Task: estimate the PBE+D3(BJ) result for VPBr (P3m1, #156).
Answer: volume 18.8 Å³/atom

Q: What does hybrid DFT (HSE06) give for a neutral Hg antisite on the Zn site (site 3 of 3) in Hg2Zn3S5 (Cm, #8) (30-atom cell)?
A: The calculated widest gap near the Fermi level is 1.326 eV and the calculated gap between filled and empty levels is 1.326 eV.

Q: What does SevenNet-0+D3(BJ) (machine-learned potential) give for a Nb-on-Hf substitution in HfZrS4 (C2/m, #12) (1 in 6)?
A: The substitution energy is 2.12 eV.

Q: What does PET-OMat-S (machine-learned potential) give for a (11-20)-oriented theta-TaN surface (5.8 Å film)?
A: The surface energy is 2.56 J/m2.

Task: estimate the DFT (r2SCAN) result for the neutral Ge vacancy (site 2 of 3) in Ge7Si (R3, #146) (32-atom cell, Ge-rich) (remark: doubtful: it includes the strain energy of another functional's geometry).
Answer: formation energy 1.38 eV

Q: What does DFT-PBEsol give for a (10-10)-oriented AuScO2 surface (P63/mmc, #194) (13.9 Å film)?
A: The surface energy is 0.79 J/m2.

Task: estimate the LAK result for a neutral S antisite on the Se site in Cd4S3Se (P-43m, #215) (32-atom cell, from the pure elements) (remark: doubtful: it includes the strain energy of another functional's geometry).
Answer: formation energy -0.33 eV

Task: estimate the PBEsol+U result for SrCa3Pb2Ti2O12 (P-4, #81) (remark: doubtful).
Answer: hole mass (harmonic mean over directions) 3.784 m_e

Task: estimate the revPBE result for a (11-20)-oriented BaCd2SbBi surface (P3m1, #156) (9.9 Å film).
Answer: electron affinity 2.78 eV

Q: What does PBEsol+D3 give for In4Se3S (C2/m, #12)?
A: The formation energy is -0.55 eV/atom.

Q: What does MACE-MPA-0+D3(BJ) (machine-learned potential) give for ZnCdAl4O8 (F-43m)?
A: The formation energy is -2.73 eV/atom.

Q: What does r²SCAN+rVV10 give for Pt substituting for Ni in TiNiSi4 (P4/mmm) (1 in 4)?
A: The density of states within about 0.4 eV of the Fermi level is 0.305 states/eV per atom.

Task: estimate the DFT-PBE result for a (11-20)-oriented InGaAsSb surface (P3m1, #156) (8.7 Å film).
Answer: mean distance to the nearest neighbour 2.596 Å, distance between the film's outermost nuclei 7.685 Å and shortest distance between two atoms 2.478 Å

Task: estimate the DFT-PBEsol result for the (110) surface of zinc-blende GaP (F-43m) (15.6 Å film).
Answer: ionization energy 5.34 eV
When it is measured, the ionisation energy is 6.01 eV ((110) face).

Task: estimate the DFT-PBEsol result for Ti2CrN3 (Immm, #71).
Answer: net magnetic moment 0.31 μB/atom

Task: estimate the DFT-PBE result for InSn (P63/mmc, #194).
Answer: volume 30.0 Å³/atom

Task: estimate the DFT (r2SCAN) result for a neutral N-on-P antisite in B2NP (P3m1) (36-atom cell, from the pure elements) (remark: doubtful: it includes the strain energy of another functional's geometry).
Answer: formation energy -1.91 eV

Task: estimate the DFT-PBEsol result for a (100)-oriented ThCr2Si2-type ScCo2Si2 surface (3.7 Å film).
Answer: mean distance to the nearest neighbour 2.293 Å, distance between the film's outermost nuclei 2.614 Å and shortest distance between two atoms 2.238 Å

Q: What does DFT-PBE give for a (010)-oriented FeNiB2 surface (Amm2, #38) (4.4 Å film)?
A: The mean distance to the nearest neighbour is 1.932 Å, the distance between the film's outermost nuclei is 2.925 Å and the shortest distance between two atoms is 1.743 Å.

Q: What does hybrid DFT (HSE06) give for a two-dimensional (2D) nanosheet of BiSb3Se3Te3 (Cm, #8) (2 layers) (remark: doubtful)?
A: The ionization energy is 5.51 eV.

Q: What does DFT-PBE give for a (001)-oriented body-centered tetragonal In surface (9.1 Å film)?
A: The mean distance to the nearest neighbour is 3.375 Å and the distance between the film's outermost nuclei is 6.989 Å.

Task: estimate the SevenNet-l3i5 (machine-learned potential) result for ZrTiSi2 (Pmn21, #31).
Answer: lowest optical phonon at the zone centre (negative if imaginary) 141.6 cm⁻¹

Task: estimate the MS2 result for CoPtSi2 (Pmc21, #26).
Answer: density of states within about 0.4 eV of the Fermi level 0.196 states/eV per atom

Q: What does PW91 give for a (001)-oriented rock-salt ScN surface (13.4 Å film) (remark: doubtful)?
A: The work function is 3.28 eV.